Simulation summary

B2 AgCd, at 1.5 GPa
functional: WC
volume: 17.8 Å³/atom
measured: AgCd (Pm-3m) at ambient pressure: volume 18.46 Å³/atom (diffraction)

thortveitite-type Sc$_{2}$Si$_{2}$O$_{7}$
functional: PET-OMAD-S (machine-learned potential)
shear modulus (Hill average): 69.82 GPa
Young's modulus (Hill average): 183.4 GPa
Poisson's ratio (Hill average): 0.314
longitudinal speed of sound in a polycrystal: 8.706 km/s
transverse speed of sound in a polycrystal: 4.536 km/s
elastic Debye temperature: 669.8 K
measured: Young's modulus 229 GPa (beta (type C), ceramic, 300 K, nanoindentation)

layered CoLiO2, at 3 gigapascals
functional: PW91
calculated band gap: 1.17 eV

vacancy-ordered double perovskite Cs$_{2}$TeI$_{6}$, at 0.5 GPa
functional: HSEsol
calculated smallest direct gap: 2.195 eV

BiScAl$_{2}$N$_{4}$ [R$\bar{3}$m], on the lattice of YScAl2N4
functional: GGA-PBE
calculated smallest direct gap: 1.371 eV

beta-Mg$_{2}$Si, -1.2% uniaxial strain along [111]
functional: PET-OMat-S (machine-learned potential)
volume: 21.3 Å³/atom
measured: unstrained Mg2Si (Fm-3m): volume 21.22 Å³/atom (diffraction)

hexagonal CdTe, at 1.5 GPa
functional: rev-vdW-DF2
volume: 34.9 Å³/atom
measured: CdTe (F-43m) at ambient pressure: volume 34.01 Å³/atom (diffraction)

ScInAlN$_{3}$ [P3m1]
functional: PW91
mean electron effective mass: 0.54 m_e

ZnO
functional: GGA-PBEsol
mean electron effective mass: 0.13 m_e
measured: electron mass 0.24 m_e (wurtzite)

AlB2N3 [I-4m2], +1% biaxial strain in the (100) plane
functional: GGA-PBEsol
remark: without LO-TO splitting
highest zone-center phonon frequency: 1089 cm-1

CaCd$_{2}$P$_{2}$ [P$\bar{3}$m1], -1.2% biaxial strain in the (0001) plane
functional: GGA-PBEsol
strain normal to the (0001) plane: 0.862 %

rock-salt SrSe [Fm$\bar{3}$m], -0.75% uniaxial strain along [001]
functional: HSE
calculated band gap: 2.99 eV
measured: unstrained SrSe (Fm-3m): band gap 3.81 eV (single crystal, optical spectra)